First-principles data

As measured, TiSi2 (Cmcm) has a density of 3.9 g/cm³ (C49). As measured, TiSi2 (Cmcm) has a = 3.55, b = 13.49, c = 3.55 Å (film, X-ray diffraction, on the paper's own axes).
Q: What does DFT (LDA) give for C49 titanium disilicide (space group Cmcm, no. 63)?
A: The lattice constant a is 3.493 Å, the lattice constant b is 13.29 Å, the lattice constant c is 3.537 Å, the density is 4.210 g/cm³, the mean distance to the nearest neighbour is 2.471 Å and the shortest distance from Si to its first shell of neighbours is 2.378 Å.

Task: estimate the DFT-PBEsol result for Ga6PAs2Sb3 (space group P3m1).
Answer: bulk modulus 60 GPa

Task: estimate the PET-OMat-S (machine-learned potential) result for Al2Bi2Ga3Sb3 (space group R3m, no. 160) (+2% biaxial strain in the (0001) plane).
Answer: energy relative to the unstrained cell 7.073 meV/atom and mean in-plane stress, positive in tension 1.732 GPa

Q: What does DFT-PBEsol give for sodium indate (space group R-3m, no. 166)?
A: The volume is 12.4 Å³/atom.